A Cu atom occupying a Si lattice site in C40 CrSi₂ (1/18 substitution) was studied in WC (remark: doubtful: the moment doesn't fit the electron count, so bands are partly filled on this k-mesh), where its net spin magnetisation per cell equals 1.921 μ_B and its largest on-site spin moment equals 0.318 μ_B.
A neutral Zr vacancy (next to 4 Ge and 2 Si) in Zr3GeSi [C2/m] (30-atom cell, from the pure elements) was studied in PBEsol, where its formation energy E_f equals 4.1 eV.
Within rev-vdW-DF2, a (0 0 1) slab of SrZnGa₂ [Cmcm, No. 63] (d_slab = 6.7 Å) is found to have a WF of 2.7 eV.
Al substituting for Co in CoPdNi2 [P4/mmm] (1 in 8) was studied in r²SCAN, where its DOS near EF (about ±0.4 eV) equals 0.992 states/eV per atom, its near-EF spin polarization equals -65.18 %, its net spin magnetisation per cell equals 25.84 μ_B and its largest on-site spin moment equals 2.084 μ_B.
A neutral Pu vacancy in Pu₂O₂S [P3̄m1, No. 164] (30-atom simulation cell) was studied in r²SCAN, where its net spin magnetisation per cell equals 52 μ_B and its largest on-site spin moment equals 4.869 μ_B.
Within r²SCAN, the (010) surface of Li2ZrO3 [Cmmm] (9.5 Å film) is found to have a calculated direct band gap of 4.658 eV. Experiment gives bulk Li2ZrO3 (C2/c) a smallest direct gap of 5.5 eV (powder, UV-vis diffuse reflectance).
Y₃RhO₇ [C222₁, No. 20] was studied in PBEsol, where its formation energy from the elements equals -2.8 eV/atom.
Within HSE06, a neutral Cu vacancy in Ba2AuCu [Pmc21] (32-atom cell) is found to have a DOS near EF (about ±0.4 eV) of 0.581 states/eV per atom.
Within HSE06, a (1 1 0) slab of OsSbTe [P2₁/c, No. 14] (d_slab = 8.9 Å) is found to have a calculated energy gap of 0.0 eV.
Within PBEsol, Ta₆FeRu [C2/m, No. 12] is found to have a DOS near EF (about ±0.4 eV) of 0.709 states/eV per atom.
Within PBEsol+DMFT, TiAg₂Al [Fm3̄m, No. 225] is found to have a maximum long-time d-shell magnetic moment in the paramagnetic phase of 0.288 μ_B, a largest unscreened (instantaneous) d-shell local moment of 1.716 μ_B and a mass enhancement m*/m of 1.265.
The (11-20) surface of InAl3Sb4 [R3m] (4.4 Å film) was studied in LDA, where its ionization potential (IP) equals 5.1 eV.